Simulation summary

formula & symmetry & case & method & remark & result & measured \\
\hline
rhombohedral ordered Sc0.5In0.5N & R-3m & -0.75% (0001) biaxial strain & WC & - & average volume per atom 11.7 Å³ per atom & - \\
Pb2GaNbO6 & P4/mmm & - & MACE-MPA-0 (machine-learned potential) & - & average volume per atom 13.2 Å³ per atom & - \\
ScPb2NbO6 & Pmm2 & - & r2SCAN & doubtful & me* 0.97 m0 & - \\
tetragonal Ba2PbHfO6 & P4/mmm & - & r2SCAN & - & E_f -2.78 eV atom⁻¹ & - \\
rhombohedral ordered In0.5Al0.5P0.5Sb0.375As0.125 & R3m & -1% (0001) biaxial strain & HSE06@PBE & - & computed lowest direct bandgap 0.826 eV & - \\
rock salt VN & Fm-3m & - & PBEsol & - & average volume per atom 8.4 Å³ per atom & volume 8.79 Å³/atom (diffraction) \\
stumpflite (PtSb) & - & - & r2SCAN & - & computed VBM–CBM gap 0.00 eV & band gap 0 eV (B8_1, a metal, no gap) \\
NaMgBO3 & C2/c & - & optB86b-vdW & - & computed lowest direct bandgap 3.921 eV & - \\
B2NP & P-4m2 & - & MACE-MPA-0 (machine-learned potential) & doubtful: it relaxed to a cell whose proportions differ from the given one's by over 8% & elastic constant C44 134.0 GPa & - \\
trigonal YbMg2Bi2 & P-3m1 & +1.2% (0001) biaxial strain & PBE & - & unit cell dimension a 4.823 Å; c-axis length 7.604 Å; crystallographic density Dx 6.935 g cm⁻³; mean nearest-neighbour distance 3.036 Å; shortest bond length from Bi to its first coordination sphere 2.968 Å; longest Bi–X distance (X = first-shell neighbor) 3.309 Å & unstrained YbMg2Bi2 (CaAl2Si2 type, trigonal, P-3m1): a = 4.732, c = 7.665 Å (300 K, neutron powder diffraction) \\
tetragonal Na5AuO2S & P4/mmm & biaxially strained by -2.4% in the (001) plane, cell otherwise fixed & PBE0@PBE & - & computed VBM–CBM gap 4.12 eV & - \\
orthorhombic ordered W0.25Mo0.75Se0.5Te1.5 & Imm2 & +0.75% [001]/[100] shear strain & rVV10 & - & elastic strain energy 0.211 meV atom⁻¹; shear stress τ 0.354 GPa & - \\
tetragonal Cs5Mn2FeO6 & I-42d & - & PBE+U & - & average volume per atom 24.4 Å³ per atom & - \\
tetragonal MnFeNi6 & P4/mmm & - & LAK & - & magnetization M 1.40 μ_B/atom & - \\
orthorhombic Y2Zr3Al3 & Amm2 & -2% (010) biaxial strain & MACE-MPA-0 (machine-learned potential) & doubtful: it relaxed to a cell whose proportions differ from the given one's by over 8% & elastic strain energy 1.886 meV atom⁻¹; mean in-plane normal stress in the tension-positive convention -0.670 GPa & - \\
Mo3Co2Ni & Cmmm & on the lattice of Fe3Co2Ni & PBEsol & - & mean nearest-neighbour distance 2.367 Å; mean Mo-site bond distance (CN = 14) 2.595 Å & - \\
cubic Sn3As4 & P-43m & - & PBEsol+D3(BJ) & - & elastic constant C44 33.24 GPa; Poisson's ratio from the Hill-averaged bulk and shear moduli 0.276; vL (polycrystal) 3.681 km s⁻¹; polycrystalline shear wave velocity 2.049 km s⁻¹; Debye temperature ΘD from the average sound velocity 229.9 K & - \\
monoclinic ordered Pd2Ge0.25Si0.75 & Pm & - & RPBE & - & near-Fermi-level density of states (DOS, window half-width ≈ 0.4 eV) 0.203 states/eV per atom & - \\
tetragonal Cu2FeSnS4 & I-42m & +4.5% axial strain along [110] at fixed cross-section & RPBE & - & near-Fermi-level density of states (DOS, window half-width ≈ 0.2 eV) 0.302 states/eV per atom; spin polarization around the Fermi energy -61.07 %; largest local magnetic moment (spin contribution) 3.225 μ_B & - \\
tetragonal ordered Hf0.5Zr0.5N & P4/mmm & +2% (001) biaxial strain & MS2 & - & near-Fermi-level density of states (DOS, window half-width ≈ 0.2 eV) 0.308 states/eV per atom; mean Fermi speed 10.29 10⁵ m/s; elastic strain energy 17.97 meV atom⁻¹; mean in-plane normal stress in the tension-positive convention 12.07 GPa & - \\
hexagonal ZrN & P63/mmc & -0.5% (11-20) biaxial strain & SCAN & doubtful & mean Fermi speed 4.729 10⁵ m/s & - \\
wurtzite CdS & P63mc & - & vdW-DF-cx & - & lowest zone-center optical phonon frequency (negative if imaginary) 24.63 cm^-1 & - \\
rhombohedral ordered Sc0.5Al0.5N & R-3m & +2% (11-20) biaxial strain & PW91 & - & lowest zone-center optical phonon frequency (negative if imaginary) 172.6 cm^-1 & - \\
rutile HfO2 & - & - & CHGNet 0.3.0 (machine-learned potential) & - & compression modulus 216 GPa & HfO2 (PbCl2 type, Pnma): bulk modulus 340 GPa \\
WSeTe & - & sheet, +1.2% biaxial strain in its plane & HSE06@PBE & - & computed VBM–CBM gap 1.60 eV & - \\
GeSb2Te4 & - & 2D form, uniaxial Δa/a0 = +2%, with a the shortest lattice vector & HSE06 & doubtful & electron affinity (EA) 4.36 eV & - \\
In3GaSbP3 & R3m & -1% biaxial strain in the (0001) plane & PBE & - & elastic strain energy 1.943 meV atom⁻¹; mean in-plane normal stress in the tension-positive convention -1.167 GPa & - \\
hexagonal Cu3S2Se & P-6m2 & - & SevenNet-l3i5 (machine-learned potential) & - & average volume per atom 18.1 Å³ per atom & - \\
fcc Ca & Fm-3m & - & r2SCAN+D3(BJ) & - & near-Fermi-level density of states (DOS, window half-width ≈ 0.2 eV) 1.184 states/eV per atom; mean Fermi speed 4.648 10⁵ m/s; intraband plasma frequency ωp (isotropic average) 4.665 eV; bulk resistivity × MFP, directional mean 12.61 10⁻¹⁶ Ω m² & - \\
trigonal AuBi & P3m1 & - & WC & - & near-Fermi-level density of states (DOS, window half-width ≈ 0.4 eV) 0.472 states/eV per atom & - \\
orthorhombic AgMgHBr2 & Pmmm & - & LDA & - & me* 0.30 m0 & - \\
orthorhombic ordered In0.5Ga0.5As & Aem2 & [001] axis strained uniaxially by -1% & r2SCAN & - & longest Ga–X distance (X = first-shell neighbor) 2.494 Å; mean transverse normal strain 0.330 % & - \\